cubic MnPd2In (Fm-3m, No. 225) by r2SCAN-L → volume 16 A^3/atom
hexagonal Mo3Rh2Co (P-6m2, No. 187), at 8 GPa by DFT-LDA → calculated band gap 0.0 eV
rhombohedral KLaTl2I6 (R3, No. 146) by SevenNet-0 (machine-learned potential) → Hill-averaged shear modulus G_H 1.49 GPa, E_Hill 4.22 GPa, single-crystal elastic constant C11 12.85 GPa, single-crystal elastic constant C12 10.54 GPa, single-crystal elastic constant C13 7.47 GPa, single-crystal elastic constant C33 8.57 GPa
Y5Zn (P4/mmm) by SevenNet-0 (machine-learned potential) (remark: without LO-TO splitting) → highest optical phonon frequency at Γ 121 cm^-1
monoclinic SrCa2Cd3O6 (C2/m, No. 12) by DFT (PBEsol) → Hill-averaged shear modulus G_H 57.03 GPa, E_Hill 147.9 GPa, highest Γ-point phonon frequency of the simulation cell 460.7 cm^-1, ΔE_mix vs. C2/m SrCa5O6 and C2/m SrCd5O6 -11.54 meV atom⁻¹, Poisson's ratio (Hill) 0.297, longitudinal wave speed c_L in a polycrystal 5.697 km s⁻¹
BaTiO3 (R-3) by DFT-LDA → calculated min. direct gap 3.554 eV [experiment: BaTiO3 (tetragonal, P4mm): smallest direct gap 3.13 eV (single crystal, 298 K, from k^2 extrapolation, optical absorption edge)]
monoclinic K2Tl3InBr6 (C2, No. 5), +0.5% biaxial strain parallel to (001) by r2SCAN meta-GGA (remark: without LO-TO splitting) → highest optical phonon frequency at Γ 126 cm^-1
orthorhombic bismuth niobate (Cmc2_1, No. 36) by rVV10 → volume 14 A^3/atom [experiment: BiNbO4 (P-1): volume 13.55 Å³/atom (diffraction)]